First-principles data

PET-MAD-S 1.6 (machine-learned potential) predicts that ZnHgCdSe$_3$ (space group P3m1) has an elastic constant C44 of 15.70 GPa, a Poisson's ratio (Hill average) of 0.345, a longitudinal speed of sound in a polycrystal of 3.426 km/s, a transverse speed of sound in a polycrystal of 1.668 km/s and an elastic Debye temperature of 186.0 K. r2SCAN gives Ga$_6$P$_2$As$_3$Sb (space group P$\bar{4}$m2) (+1% equibiaxial strain in (001)) a lowest optical phonon at the zone centre (negative if imaginary) of 51.54 cm⁻¹. HSE06 predicts that Ti$_4$Ag (space group I4/mmm) (+3% shear deformation between [100] and [001]) has a lowest optical phonon at the zone centre (negative if imaginary) of 98.57 cm⁻¹. HLE17 predicts that Sn$_4$PbSeTe$_4$ (space group I4/mmm) has a theoretical band gap of 0.5 eV. r2SCAN predicts that Bi$_2$Na$_2$O$_2$SSe (space group P4mm) ([001] axis strained uniaxially by +0.75%) has a mean transverse strain of -0.173 %. MS-B86bl gives CsLuSeTe (space group R3m) a formation energy of -1.5 eV per atom. r2SCAN+D3(BJ)-ATM predicts that BaAg2Ga3 (space group P6/mmm) (remark: doubtful) has a density of states within about 0.2 eV of the Fermi level of 0.379 states/eV per atom. PET-OMAD-S (machine-learned potential) gives CuVN2 (space group R-3m) a volume of 9 Å³ per atom. r2SCAN gives TiZr$_2$MoN$_4$ (space group Cmmm) a density of 7.239 g/cm³, a mean distance to the nearest neighbour of 2.178 Å and a mean distance from the Mo site to its 6 nearest neighbours of 2.298 Å. WC gives rock-salt MgSe (space group Fm-3m) (-3% biaxial strain in the (001) plane, other dimensions held) an energy relative to the unstrained cell of 20.73 meV/atom and a mean in-plane stress, positive in tension of -5.858 GPa. r2SCAN predicts that Mo$_3$VTi$_4$C$_4$ (space group R3m) has a formation energy of -0.5 eV per atom. r2SCAN gives CaSiTeO6 (space group P-6c2) a formation energy of -2.3 eV per atom. DD-RSH-CAM gives Ga$_3$Sr$_3$Ge$_2$SbO$_{14}$ (space group P321) a theoretical smallest direct gap of 7.262 eV. DD-RSH-CAM predicts that beryllium telluride (space group F$\bar{4}$3m) (+4.5% shear deformation between [110] and [001]) has a theoretical band gap of 2.7 eV. When unstrained BeTe (F-43m) is measured, the band gap is 2.8 eV (indirect). MS-B86bl gives Sr2CdAu (space group Amm2) (remark: doubtful: it includes the strain energy of another functional's geometry) a formation energy of -0.5 eV per atom. PBEsol on HSE06 bands with spin–orbit coupling gives Ge3Si (space group P-4m2) (remark: doubtful) an electron mobility at 300 K (mean over directions) of 15540 cm²/(V s), an electron mobility at 300 K (along c) of 18220 cm²/(V s), an electron mobility at 300 K (along the stress) of 18220 cm²/(V s), a hole mobility at 300 K (mean over directions) of 1684 cm²/(V s), a hole mobility at 300 K (along c) of 1723 cm²/(V s) and a hole mobility at 300 K (along the stress) of 1723 cm²/(V s). As measured, Si0.25Ge0.75 (alloy, Fd-3m) has an electron mobility of 370 cm²/(V s) (2.9e+16 carriers per cm³). r2SCAN gives cubic calcium metastannate a volume of 13 Å³ per atom. Measurements on CaSnO3 (Pm-3m) find a volume of 10.97 Å³/atom (diffraction). PBEsol predicts that HgPdTl$_2$Br$_6$ (space group C2/m) (lattice fixed to that of Tl$_2$PdHgCl$_6$) (remark: doubtful) has a static dielectric constant of 14. LDA predicts that VNbTa (space group Imma) has a density of states within about 0.4 eV of the Fermi level of 1.036 states/eV per atom and an energy of mixing from TaV2 and TaNb2 in the Fd-3m structure of 27.67 meV/atom. r2SCAN+D3(BJ)-ATM predicts that strontium nitride fluoride (space group Fd$\bar{3}$m) (remark: doubtful: it includes the strain energy of another functional's geometry) has a formation energy of -2.1 eV per atom. r2SCAN predicts that InGa5N5As (space group P3m1) (remark: without LO-TO splitting) has a highest zone-center phonon of 678 cm⁻¹. PBEsol predicts that Zn$_5$MgS$_2$Se$_4$ (space group Cm) (under uniaxial strain of -1.5% in the [001] direction, other dimensions fixed) has a lowest optical phonon at the zone centre (negative if imaginary) of 46.43 cm⁻¹, a mean electronic relative permittivity of 6.420 and a long-wavelength refractive index (mean over directions) of 2.534. Tersoff (force field) gives beryllium monoxide (space group P6$_3$/m) (pressurized to 4.5 GPa) a volume of 9 Å³ per atom. Measurements on BeO (P63mc) at ambient pressure find a volume of 6.90 Å³/atom (diffraction). PBEsol predicts that MnSrCs$_2$Br$_6$ (space group Fm$\bar{3}$m) has a hole mass (harmonic mean over directions) of 0.915 m_e, a shear modulus (Hill average) of 10.70 GPa, a Young's modulus (Hill average) of 28.03 GPa, an elastic constant C11 of 47.85 GPa, an elastic constant C12 of 12.77 GPa and an elastic constant C44 of 7.60 GPa.